Cu3Sn2S2 (space group R-3m) by PBEsol (remark: without LO-TO splitting) -> highest zone-center phonon frequency 307 cm-1
K2GeBr4 (space group C2/m, monoclinic) by PBEsol -> bulk modulus 17 GPa
HgTe (space group P42/mnm) by r²SCAN (remark: without LO-TO splitting) -> highest zone-center phonon frequency 135 cm-1; vs measured: HgTe (zinc blende, F-43m): highest zone-centre phonon = 116 cm⁻¹ (film, 1.5 K, resonant Raman scattering)
Mg2Sc2Cu3 (space group R-3m, rhombohedral) by r²SCAN -> formation energy -0.1 eV/atom
TaNi2Al (space group P4/mmm, tetragonal) by r²SCAN -> density 10.51 g/cm³, mean distance to the nearest neighbour 2.513 Å, lattice constant a 2.801 Å, lattice constant c 6.552 Å, mean distance from the Ni site to its 13 nearest neighbours 2.669 Å
Mg2GaGe (space group Amm2) by PBEsol+SOC -> calculated band gap 0.0 eV
W2Mo2S7Se (space group P3m1, trigonal) by rVV10 -> formation energy -0.9 eV/atom
Sc2ZrZn (space group P4mm, tetragonal) by HSE06 -> calculated band gap 0.0 eV